Computed values

MS2 gives B1 chromium nitride (remark: not the ground state) a DOS within ~0.2 eV of E_F of 0.308 states/eV per atom, an average Fermi velocity of 2.632 10⁵ m/s, a spin polarization near the Fermi level of 67.89 % and a maximum atom-resolved spin moment of 2.741 μ_B. As measured, it has an ordered moment of 2.4 μB (for Cr, in the orthorhombic phase below the Néel point, by neutron diffraction). PBEsol gives GaAl2Bi3 in P3m1 (remark: doubtful) a DOS within ~0.2 eV of E_F of 0.029 states/eV per atom. WC gives CoNi2Si6 in Immm (at 2.5 GPa) a DOS within ~0.2 eV of E_F of 0.136 states/eV per atom. AM05 gives AuInSn2 in P-3m1 a DOS within ~0.2 eV of E_F of 0.375 states/eV per atom and an average Fermi velocity of 9.033 10⁵ m/s. PBEsol predicts that NiB in P63/mmc has a DOS within ~0.2 eV of E_F of 0.548 states/eV per atom and an average Fermi velocity of 3.932 10⁵ m/s. PBEsol predicts that Pd3NiGe4 in Pm (at 7.5 GPa) has a DOS within ~0.2 eV of E_F of 0.262 states/eV per atom. PBEsol gives Nb3Pt3SnGeSi2 in Pm (on the lattice of Nb3Co3SnGeSi2) a DOS within ~0.2 eV of E_F of 0.437 states/eV per atom. vdW-DF-cx predicts that TiWCr2C2 in P4mm (-0.75% uniaxial strain along [110]) has a DOS within ~0.2 eV of E_F of 0.598 states/eV per atom. rev-vdW-DF2 gives WO2 in Fm-3m a DOS within ~0.2 eV of E_F of 1.506 states/eV per atom, an average Fermi velocity of 2.040 10⁵ m/s, a Hill shear modulus of 57.71 GPa, an aggregate Young's modulus Y (VRH) of 163.0 GPa and a structural energy difference relative to the P63/mmc form of 469.6 meV per atom. optB86b-vdW gives Co3Au3Al2 in Fmmm a DOS within ~0.2 eV of E_F of 0.857 states/eV per atom, a spin polarization near the Fermi level of -72.47 % and a maximum atom-resolved spin moment of 1.150 μ_B. PBE predicts that Fe2PtNi in P2/m (+3% uniaxial strain along [010]) has a DOS within ~0.2 eV of E_F of 0.962 states/eV per atom, a spin polarization near the Fermi level of -63.25 %, a maximum atom-resolved spin moment of 2.858 μ_B, an E_strained − E_unstrained of 5.878 meV per atom and a σ (uniaxial, tension positive) of 4.226 GPa. PBEsol gives diplatinum silicide in P-62m (+2.4% biaxial strain in the (0001) plane, other dimensions held) a DOS within ~0.2 eV of E_F of 0.191 states/eV per atom, an E_strained − E_unstrained of 22.59 meV per atom and an avg. in-plane stress (+ = tension) of 9.413 GPa. PBEsol predicts that Pt5TlSi in P4/mmm has a DOS within ~0.2 eV of E_F of 0.460 states/eV per atom. r2SCAN gives Mg3Bi in Pm-3m (on the lattice of Mg3Sb) a DOS within ~0.2 eV of E_F of 0.356 states/eV per atom. PBEsol gives PdNi3Ge4 in Pm (at 4.5 GPa) a DOS within ~0.2 eV of E_F of 0.326 states/eV per atom. r²SCAN+rVV10 predicts that NbSiCSn in R3m has a DOS within ~0.2 eV of E_F of 0.538 states/eV per atom and an average Fermi velocity of 4.749 10⁵ m/s. MS2 predicts that molybdenum mononitride in P63/mmc has a DOS within ~0.2 eV of E_F of 0.351 states/eV per atom. PBE predicts that HfSiC2 in Pmm2 has a DOS within ~0.2 eV of E_F of 0.368 states/eV per atom and an average Fermi velocity of 5.937 10⁵ m/s. r2SCAN predicts that MoTaSnSe6 in P3m1 (at 4 GPa) has a DOS within ~0.2 eV of E_F of 0.328 states/eV per atom. r2SCAN gives WRu in P-6m2 a DOS within ~0.2 eV of E_F of 0.754 states/eV per atom and an average Fermi velocity of 5.313 10⁵ m/s. PBEsol predicts that Ge3C in C2/m has a DOS within ~0.2 eV of E_F of 0.060 states/eV per atom. PBE+D3 gives InSn in P63/mmc (+1% biaxial strain in the (11-20) plane) a DOS within ~0.2 eV of E_F of 0.545 states/eV per atom. r2SCAN predicts that Ag2InSn in P3m1 (-0.8% biaxial strain in the (0001) plane) (remark: doubtful) has a DOS within ~0.2 eV of E_F of 0.347 states/eV per atom. PBE gives magnesium in C2/m (remark: doubtful) a DOS within ~0.2 eV of E_F of 0.443 states/eV per atom and an average Fermi velocity of 9.094 10⁵ m/s.